DFT results

crystal, space group, case, functional, average volume per atom [A^3/atom], experimental value
tetragonal V2InO4, #141, -, r2SCAN+U, 11.7, -
rhombohedral SnLu6Sr6Rb8Te7O42, #148, -, r2SCAN meta-GGA, 13.8, -
rhombohedral GaSiSbSe, #160, -, r2SCAN+rVV10, 26.6, -
rhombohedral Ti4ScP5, #166, -, r2SCAN+rVV10, 16.0, -
tetragonal TiPb3O4, #135, -, r2SCAN+U+rVV10, 18.2, -
monoclinic MgC, #11, -, r2SCAN+rVV10, 15.4, -
orthorhombic Sc2ZnS4, #74, -, r2SCAN meta-GGA, 20.7, -
cubic HfAs, #225, without spin polarization, r2SCAN+rVV10, 19.5, -
Cs3Cu2O5, Cmcm, -, r2SCAN+U, 25.3, -
CaZrWN4, P-1, -, r2SCAN meta-GGA, 14.7, -
orthorhombic BeSi2O5, #37, -, r2SCAN+rVV10, 11.4, -
monoclinic PdAg3YO4, #12, -, r2SCAN meta-GGA, 18.5, -
tetragonal RuSr3O5, #127, -, HSE06 hybrid DFT, 14.6, -
hexagonal Ni3W3SiP2, #189, -, r2SCAN meta-GGA, 12.3, -
tetragonal CoMg2O4, #91, -, r2SCAN+U, 9.8, -
monoclinic RuSrO4, #14, -, r2SCAN meta-GGA, 14.1, -
tetragonal Pb2F3, #129, -, r2SCAN+rVV10, 18.3, -
Be4Ge5As6Te, F-43m, -, HSEsol, 20.0, -
triclinic InFeMg3N4, #2, -, r2SCAN meta-GGA, 12.2, -
monoclinic Mn2GeTaSe6, #11, -, r2SCAN+rVV10, 21.8, -
rhombohedral CoO2H, #160, without spin polarization, r2SCAN+U, 7.7, CoO2H (P63/mmc): volume 7.77 Å³/atom (diffraction)
monoclinic NiCs2As2, #14, -, r2SCAN meta-GGA, 40.1, -
tetragonal CoFe4B3, #140, -, r2SCAN meta-GGA, 8.9, -
AlTiTaO6, P21212, -, r2SCAN meta-GGA, 10.1, -
trigonal BiAgCu, #143, -, r2SCAN+rVV10, 21.0, -
Pb2ZrO5, P21, -, r2SCAN+rVV10, 14.2, -
MgNpTiO6, P-31c, -, r2SCAN meta-GGA, 11.4, -
triclinic WMn2O7, #2, -, r2SCAN+U+rVV10, 10.0, -
cubic TeO3, #221, -, r2SCAN+rVV10, 13.3, TeO3 (R-3c): volume 11.35 Å³/atom (diffraction)
AuRe3Se4, P-1, -, r2SCAN+rVV10, 20.7, -
zinc blende HgSe, -, -, r2SCAN+rVV10, 29.0, volume 27.98 Å³/atom (diffraction)
monoclinic AlSc2La3O9, #14, -, r2SCAN meta-GGA, 12.5, -